Calculated properties

[B3LYP+SOC] RbAlPH in P63mc: bulk modulus = 39 GPa
[rVV10] tetrachloroplumbane in No. 15, at 3 GPa: average volume per atom = 25.3 Å3/atom [measured: PbCl4 (C2/c) at ambient pressure: volume = 30.40 Å³/atom (150 K, diffraction)]